Calculated properties

KZn2BO3Br2 (space group R32), Cd substituting for Zn, 1 in 14 / r2SCAN / unit-cell parameter a: 4.981 Å / c-axis length: 28.50 Å / average nearest-neighbor distance at the 3-coordinate dopant site: 2.167 Å / volume change per atom: 1.068 %
Au1 Mg1 Zn2 (space group I4/mmm) / r2SCAN / unit-cell parameter a: 4.046 Å / c-axis length: 7.656 Å
hafnium trisulphide (space group P21/m), Ru replacing S (Ru_S) (site 2 of 3), 4.17% Ru substitution / r2SCAN+rVV10 / unit-cell parameter a: 5.119 Å / b: 3.613 Å / c-axis length: 8.966 Å / ⟨dNN⟩ at the dopant site: 2.257 Å / volume change per atom: 0.643 %
RbCaH2F (space group P4/mmm), potassium dopant on a rubidium site, 1 out of 6 / r2SCAN / unit-cell parameter a: 4.480 Å / c-axis length: 4.472 Å / average nearest-neighbor distance at the 12-coordinate dopant site: 3.149 Å / volume change per atom: -0.589 %
Ag1 In1 Sr1 (space group P31m), Li replacing Ag (Li_Ag) (next to 3 In and 6 Sr), 1 out of 9 / r2SCAN / unit-cell parameter a: 7.919 Å / c-axis length: 4.534 Å / average nearest-neighbor distance at the 9-coordinate dopant site: 3.256 Å / volume change per atom: 0.773 %
Ga4 La2 Sn1 Zn3 (space group C222) / r2SCAN / unit-cell parameter a: 6.207 Å / b: 6.216 Å / c-axis length: 10.68 Å
Sr2GeO4 (space group P21/c), S substituting for O (site 1 of 4), 1 in 16 / HSE06 / unit-cell parameter a: 6.040 Å / b: 7.294 Å / c-axis length: 11.51 Å / ⟨dNN⟩ at the dopant site: 2.157 Å / volume change per atom: 4.912 %
La6 Pd1 Pt2 Ru1 (space group R3) / r2SCAN / unit-cell parameter a: 7.252 Å / c-axis length: 20.22 Å
Mg1 Pb1 S1 Se1 (space group P-6m2) / r2SCAN+rVV10 / unit-cell parameter a: 3.929 Å / c-axis length: 13.91 Å
Bi1 Ca2 S1 (space group R-3m), P replacing S (P_S), 1 out of 7 / r2SCAN / unit-cell parameter a: 4.076 Å / c-axis length: 23.46 Å / average nearest-neighbor distance at the 6-coordinate dopant site: 2.804 Å / volume change per atom: 1.750 %
ilmenite-type CuVO3 (space group R-3), Rh replacing vanadium (Rh_V), 1 out of 8 / r2SCAN / unit-cell parameter a: 4.943 Å / c-axis length: 14.04 Å / average nearest-neighbor distance at the 3-coordinate dopant site: 2.000 Å / volume change per atom: 0.445 %
Bi1 Pt1 Se1 (space group P213) / r2SCAN / unit-cell parameter a: 6.505 Å; vs experiment: a = 6.42 Å
Ag2 F5 Mn1 (space group C2/c), Hg replacing Ag (Hg_Ag), 1 out of 8 / HSE06 / unit-cell parameter a: 11.20 Å / b: 5.809 Å / c-axis length: 8.050 Å / average nearest-neighbor distance at the 8-coordinate dopant site: 2.979 Å / volume change per atom: 3.428 %
InAl3N4 (space group Pm) / r2SCAN / unit-cell parameter a: 7.565 Å / b: 3.196 Å / c-axis length: 7.654 Å
Mo1 S8 Ti1 W2 (space group P3m1), Sb replacing Mo (Sb_Mo), 1 out of 4 / r2SCAN+D3(BJ) / unit-cell parameter a: 3.240 Å / c-axis length: 24.46 Å / average nearest-neighbor distance at the 6-coordinate dopant site: 2.517 Å / volume change per atom: 1.941 %
rock-salt strontium monosulfide / HSE06 / unit-cell parameter a: 6.035 Å / calculated density: 3.616 g/cc / average nearest-neighbor distance ⟨dNN⟩: 3.018 Å / minimum interatomic distance: 3.018 Å; vs experiment: a = 6 Å (rock-salt), density 3.7 g/cm³ (cubic, 288 K)